Calculated properties

[r²SCAN] HfNbMn (Imma): modulus of rigidity = 62.8 GPa, Young's modulus = 161 GPa, Poisson's ratio (μ) = 0.28, D_calc = 10.2 g/cm3, bulk modulus −V(∂P/∂V) = 121 GPa, universal anisotropy index A^U = 0.13
[r²SCAN] Ca2GaRuO6 (P21/c, monoclinic): modulus of rigidity = 88.5 GPa, Young's modulus = 229 GPa, Poisson's ratio (μ) = 0.29, D_calc = 5.18 g/cm3, bulk modulus −V(∂P/∂V) = 183 GPa, universal anisotropy index A^U = 0.08
[r²SCAN] SrCrCoP2 (I-4m2, tetragonal): modulus of rigidity = 44.7 GPa, Young's modulus = 110 GPa, Poisson's ratio (μ) = 0.23, D_calc = 4.90 g/cm3, bulk modulus −V(∂P/∂V) = 67.2 GPa, universal anisotropy index A^U = 0.86
[r²SCAN] CaSi(BO3)2 (R-3, rhombohedral): modulus of rigidity = 83.6 GPa, Young's modulus = 212 GPa, Poisson's ratio (μ) = 0.27, D_calc = 3.27 g/cm3, bulk modulus −V(∂P/∂V) = 142 GPa, universal anisotropy index A^U = 2.3
[r²SCAN] YAgW2O8 (P-1, triclinic): modulus of rigidity = 41.2 GPa, Young's modulus = 108 GPa, Poisson's ratio (μ) = 0.31, D_calc = 7.45 g/cm3, bulk modulus −V(∂P/∂V) = 76.9 GPa, universal anisotropy index A^U = 3.1
[r²SCAN] CaAl4O7 (calcium dialuminate) (C2/c, monoclinic): modulus of rigidity = 58.7 GPa, Young's modulus = 152 GPa, Poisson's ratio (μ) = 0.30, D_calc = 2.91 g/cm3, bulk modulus −V(∂P/∂V) = 124 GPa, universal anisotropy index A^U = 0.76 [measured: Poisson's ratio = 0.25 (monoclinic), density = 2.9 g/cm³ (specific gravity), bulk modulus = 123 GPa (single crystal, high-pressure synchrotron single-crystal X-ray diffraction)]
[r²SCAN] Ti2FeNi9 (P4/mmm): modulus of rigidity = 107 GPa, Young's modulus = 275 GPa, Poisson's ratio (μ) = 0.28, D_calc = 8.38 g/cm3, bulk modulus −V(∂P/∂V) = 213 GPa, universal anisotropy index A^U = 0.63
[r²SCAN] Li2CdGe (Fm-3m): modulus of rigidity = 17.0 GPa, Young's modulus = 45.2 GPa, Poisson's ratio (μ) = 0.33, D_calc = 5.08 g/cm3, bulk modulus −V(∂P/∂V) = 45.1 GPa, universal anisotropy index A^U = 21
[r2SCAN+rVV10] LaSb3Se6 (P21/m, monoclinic): modulus of rigidity = 12.8 GPa, Young's modulus = 33.7 GPa, Poisson's ratio (μ) = 0.32, D_calc = 5.64 g/cm3, bulk modulus −V(∂P/∂V) = 28.8 GPa, universal anisotropy index A^U = 2.8
[r²SCAN] Sc2MgFeC (P4/mmm): modulus of rigidity = 71.6 GPa, Young's modulus = 172 GPa, Poisson's ratio (μ) = 0.20, D_calc = 3.71 g/cm3, bulk modulus −V(∂P/∂V) = 95.7 GPa, universal anisotropy index A^U = 0.65
[r²SCAN] ScPt3Al2 (P63/mmc): modulus of rigidity = 79.4 GPa, Young's modulus = 206 GPa, Poisson's ratio (μ) = 0.30, D_calc = 11.9 g/cm3, bulk modulus −V(∂P/∂V) = 171 GPa, universal anisotropy index A^U = 0.06
[r2SCAN+rVV10] defect chalcopyrite cadmium gallium telluride: modulus of rigidity = 18.3 GPa, Young's modulus = 46.5 GPa, Poisson's ratio (μ) = 0.27, D_calc = 5.66 g/cm3, bulk modulus −V(∂P/∂V) = 33.1 GPa, universal anisotropy index A^U = 1.0 [measured: density = 5.77 g/cm³ (defect chalcopyrite)]
[r2SCAN+rVV10] C12H8O2N4 (C2/m, monoclinic): modulus of rigidity = 6.9 GPa, Young's modulus = 18.1 GPa, Poisson's ratio (μ) = 0.32, D_calc = 1.65 g/cm3, bulk modulus −V(∂P/∂V) = 14.9 GPa, universal anisotropy index A^U = 15
[r²SCAN] Co2RuIr2 (P-3m1, trigonal): modulus of rigidity = 168 GPa, Young's modulus = 423 GPa, Poisson's ratio (μ) = 0.26, D_calc = 15.5 g/cm3, bulk modulus −V(∂P/∂V) = 292 GPa, universal anisotropy index A^U = 0.23
[r²SCAN] Zr3NbO (Pm-3m, cubic): modulus of rigidity = 65.0 GPa, Young's modulus = 170 GPa, Poisson's ratio (μ) = 0.31, D_calc = 7.03 g/cm3, bulk modulus −V(∂P/∂V) = 150 GPa, universal anisotropy index A^U = 0.48
[r²SCAN] Ca2Au3Ga4Sn (P-4m2, tetragonal): modulus of rigidity = 21.8 GPa, Young's modulus = 59.7 GPa, Poisson's ratio (μ) = 0.37, D_calc = 8.50 g/cm3, bulk modulus −V(∂P/∂V) = 76.2 GPa, universal anisotropy index A^U = 0.21